{"formula": "tetragonal ZrTi2Cu", "sg": "No. 123", "xc": "r²SCAN", "bulk modulus K [GPa]": 116}
{"formula": "monoclinic C13H13BrN2O2", "sg": "No. 4", "xc": "r2SCAN+rVV10", "average electron effective mass [m_0]": 3.30}
{"formula": "monoclinic Rb2K3TeO6", "sg": "No. 12", "xc": "r²SCAN", "mean Bader charge on rubidium atoms [e]": 0.83, "mean Bader charge on potassium atoms [e]": 0.84, "mean Bader charge on tellurium atoms [e]": 3.36, "mean Bader charge on oxygen atoms [e]": -1.26}
{"formula": "Cs2Se", "sg": "Fdd2", "xc": "r2SCAN+rVV10", "⟨V_Bader⟩(Cs) [Å3]": 40.7, "⟨V_Bader⟩(Se) [Å3]": 53.5}
{"formula": "orthorhombic NbWMo", "sg": "No. 42", "xc": "r²SCAN", "unscreened free-electron (Drude) plasma energy [eV]": 7.49, "lowest bare plasma energy over all polarisations [eV]": 7.16, "lowest plasmon energy ħω_pl [eV]": 10.87, "Q_LSP (−ε′/ε″) at 633 nm": 0.15, "fraction of incident sunlight absorbed by an opaque specimen [%]": 33, "visible light transmittance of a 10 nm film [%]": 17}
{"formula": "tetragonal Pd5SiBi", "sg": "No. 123", "xc": "r²SCAN", "number of 4d electrons per palladium atom in filled states": 9.3, "occupied Pd 4d band centre relative to E_F [eV]": -3.25, "number of 3p electrons per silicon atom in filled states": 2.7, "occupied Si 3p band centre relative to E_F [eV]": -4.43, "number of 6s electrons per bismuth atom in filled states": 1.7, "occupied Bi 6s band centre relative to E_F [eV]": -11.45}
{"formula": "RbNiRhBr6", "sg": "P312", "xc": "r2SCAN+U+rVV10", "electron DOS mass m_de [m_0]": 9.9, "300 K effective density of conduction-band states N_C [cm^-3]": 7.8e+20, "CB1–CB2 separation within the CBM spin channel [eV]": 0.00, "energy distance to the bottom of the conduction band of opposite spin [eV]": 0.02, "valence-band hole effective mass [m_0]": 12, "valence band DOS mass [m_0]": 12}
{"formula": "tetragonal Ti2CuZn", "sg": "No. 123", "xc": "r²SCAN", "magnitude of C_Q(Cu) [MHz]": 0.701, "frequency of the uppermost Cu NQR line [MHz]": 0.350, "V_zz at the Zn nucleus [×10²¹ V/m²]": -1.59, "quadrupole asymmetry parameter for zinc": 0.00, "magnitude of C_Q(Zn) [MHz]": 4.68, "frequency of the uppermost Zn NQR line [MHz]": 1.40}
{"formula": "triclinic CuSc6Br10", "sg": "No. 2", "xc": "r2SCAN+rVV10", "enthalpy of formation [eV/atom]": -1.60}
{"formula": "monoclinic Na3YCr2S6", "sg": "No. 12", "xc": "r²SCAN", "total magnetic moment per atom [μ_B/atom]": 0.00}
{"formula": "pyrite-type NiAs2", "xc": "r²SCAN", "real part of the dielectric function at 633 nm": 14, "imaginary permittivity ε″ at 633 nm": 38}
{"formula": "tetragonal NbMn2Pd9", "sg": "No. 123", "xc": "r²SCAN", "magnitude of C_Q(Mn) [MHz]": 4.08, "frequency of the uppermost Mn NQR line [MHz]": 1.22}
{"formula": "MgTa2Co2", "sg": "P4/mbm", "xc": "r²SCAN", "plasma frequency [eV]": 2.37, "root-mean-square Fermi velocity [×10⁵ m/s]": 3.09, "ρ_0 × λ [×10⁻¹⁶ Ω m²]": 29.1, "smallest principal plasma frequency [eV]": 2.14, "largest principal value of ω_p [eV]": 2.77, "product of bulk resistivity and mean free path (ρ_0λ) along the optimal axis [×10⁻¹⁶ Ω m²]": 22.0}
{"formula": "orthorhombic Rh3Te2", "sg": "No. 72", "xc": "r²SCAN", "enthalpy of formation [eV/atom]": -0.28}
{"formula": "TiIrPdAl", "sg": "I-4m2", "xc": "r²SCAN", "volume per atom [A^3/atom]": 14.5}
{"formula": "rhombohedral Rb4NaTl3I8", "sg": "No. 166", "xc": "r2SCAN+rVV10", "iodine 5p band centre (filled states only, valence band top at zero) [eV]": -1.10}
{"formula": "hexagonal Tc3Ru", "sg": "No. 194", "xc": "r²SCAN", "calculated E_gap [eV]": 0.00}
{"formula": "tetragonal Nb2CrRu", "sg": "No. 123", "case": "99Ru Mössbauer resonance", "xc": "r²SCAN", "Ru IS vs. Ru metal [mm/s]": 0.05, "Ru quadrupole coupling constant [mm/s]": -0.14, "V_zz at the Ru nucleus [×10²¹ V/m²]": -1.80, "quadrupole asymmetry parameter for ruthenium": 0.00}
{"formula": "Ni3Sn2As2", "sg": "R-3m", "case": "119Sn Mössbauer spectrum", "xc": "r²SCAN", "⟨δ⟩ relative to CaSnO3 or SnO2 [mm/s]": 2.16}
{"formula": "Rb3La3US8", "sg": "R-3m", "xc": "r2SCAN+rVV10 shifted to the HSE06 gap", "refractive index in the long-wavelength limit": 2.01, "electronic dielectric constant": 4.03, "refractive index n (λ = 589 nm)": 2.08, "Δn(λ → ∞)": 0.150, "birefringence at a wavelength of 589 nm": 0.188, "threshold energy for direct absorption of 1 per micrometer [eV]": 2.66}
{"formula": "cubic ZrTiFe4", "sg": "No. 216", "xc": "r²SCAN", "Zr local moment [μ_B]": -0.62, "Ti local moment [μ_B]": -1.23, "Fe local moment [μ_B]": 2.51}
{"formula": "C9H11ClN2O", "sg": "P-1", "xc": "r2SCAN+rVV10", "Pugh's ratio B/G": 3.29, "longitudinal wave velocity [km s⁻¹]": 3.66, "v_t [km s⁻¹]": 1.70, "Debye-averaged speed of sound [km s⁻¹]": 1.92, "Debye temperature T_D [K]": 268, "κ_L,min [W/m-K]": 0.87}
{"formula": "tetragonal V14MoAl", "sg": "No. 123", "xc": "r²SCAN", "V_zz at the Al nucleus [×10²¹ V/m²]": 0.19, "quadrupole asymmetry parameter for aluminum": 0.00, "magnitude of C_Q(Al) [MHz]": 0.658, "frequency of the uppermost Al NQR line [MHz]": 0.197}
{"formula": "tetragonal AgCu3O4", "sg": "No. 84", "xc": "r2SCAN shifted to the HSE06 gap", "refractive index at 589 nm (E ⊥ c)": 3.36, "index of refraction for c-polarized light (589 nm)": 3.02}
{"formula": "Sr3SnSe4", "sg": "Pmm2", "xc": "r2SCAN+rVV10", "electron DOS mass m_de [m_0]": 0.63, "300 K effective density of conduction-band states N_C [cm^-3]": 1.3e+19, "ΔE to next CB [eV]": 1.18, "valence-band hole effective mass [m_0]": 0.31, "valence band DOS mass [m_0]": 0.63, "valence-band effective DOS at 300 K [cm^-3]": 1.3e+19}
{"formula": "orthorhombic BaPtGe2", "sg": "No. 63", "xc": "r²SCAN", "calculated E_gap with SO coupling [eV]": 0.00}
{"formula": "orthorhombic MnPd5Au2", "sg": "No. 55", "xc": "r²SCAN", "enthalpy of formation [eV/atom]": -0.25}
{"formula": "cubic LuCu3Fe4O12", "sg": "No. 204", "xc": "r2SCAN+U", "number of 5d electrons per lutetium atom in filled states": 1.1, "lutetium 5d band centre (filled states only, valence band top at zero) [eV]": -3.30, "number of 4f electrons per lutetium atom in filled states": 14, "lutetium 4f band centre (filled states only, valence band top at zero) [eV]": -3.35, "number of 3d electrons per copper atom in filled states": 9.1, "copper 3d band centre (filled states only, valence band top at zero) [eV]": -3.97}
{"formula": "rhombohedral Mn2Pd4GaSb", "sg": "No. 166", "xc": "r²SCAN", "number of 3d electrons per manganese atom in filled states": 5.5, "occupied Mn 3d band centre relative to E_F [eV]": -3.47, "number of 4d electrons per palladium atom in filled states": 9.4, "occupied Pd 4d band centre relative to E_F [eV]": -3.57, "number of 4s electrons per gallium atom in filled states": 1.2, "occupied Ga 4s band centre relative to E_F [eV]": -7.40}
{"formula": "monoclinic Ba2PH", "sg": "No. 14", "xc": "r2SCAN+rVV10", "E_above_hull [meV atom⁻¹]": 9, "atomization energy per atom [eV/atom]": 3.63, "ρ [g/cm3]": 4.36}
{"formula": "half-Heusler MnCuSb", "xc": "r²SCAN", "largest local spin moment inside an integration sphere [μ_B]": 4.20, "observed": "ordered moment = 3.95 μB (cubic half-Heusler, for Mn)"}
{"formula": "rhombohedral AgSb2TeSe3", "sg": "No. 166", "xc": "r2SCAN+rVV10", "ρλ along the worst axis [×10⁻¹⁶ Ω m²]": 57.4}